crystal; symmetry; system; measured; theory; remark; result
TiWO₅; No. 6; under uniaxial strain of -2.4% in the [001] direction; -; GGA-PBEsol; -; volume 11.7 Å³ per atom
Ba₂SrTi₃O₉; No. 123; under uniaxial strain of +1% in the [001] direction; -; GGA-PBE; -; "energy relative to the unstrained cell 0.920 meV/atom; uniaxial stress, positive in tension 2.267 GPa"
LaLuO₃; No. 156; -; -; DFT-LDA; doubtful; hole mass (harmonic mean over directions) 1.087 m_e
KBeSb; P63mc; -; -; GGA-PBEsol; -; lowest optical phonon at the zone centre (negative if imaginary) -28.21 cm⁻¹
Pt; -; -; -; DFT-LDA; -; "density of states within about 0.2 eV of the Fermi level 1.789 states/eV per atom; mean Fermi velocity 4.314 10⁵ m/s"
SnReSe4; P-6m2; -; -; r2SCAN+rVV10; doubtful: it includes the strain energy of another functional's geometry; energy of formation -0.09 eV per atom
NbTaSi₄; No. 22; -; -; DFT-LDA; -; energy of formation -0.57 eV per atom
cubic AlN; No. 216; -; AlN (F-43m): smallest direct gap 5.93 eV (film, spectroscopic ellipsometry); GW (G0W0 from PBE); -; calculated smallest direct gap 5.423 eV
GaAlN₂; No. 156; (0001)-plane biaxial strain: -2%; -; GGA-PBEsol; -; "lattice constant a 3.083 Å; lattice constant c 5.147 Å; density 4.888 g/cm³; mean distance to the nearest neighbour 1.891 Å; shortest distance from Al to its first shell of neighbours 1.881 Å; longest distance from Al to its first shell of neighbours 1.891 Å"
CrN; No. 139; (001)-plane biaxial strain: -2.4%; -; DFT-LDA; -; strain normal to the (001) plane 0.834 %
MoO3; -; sheet, +2% biaxial strain in its plane; -; r2SCAN meta-GGA; -; ionization potential 9.01 eV
Nb₂W₂S₅TeSe₂; No. 6; sheared by +1.12% between the [010] and [100] axes; -; r2SCAN+D3(BJ); -; "mean distance to the nearest neighbour 2.473 Å; shortest distance from S to its first shell of neighbours 2.412 Å; longest distance from S to its first shell of neighbours 2.448 Å"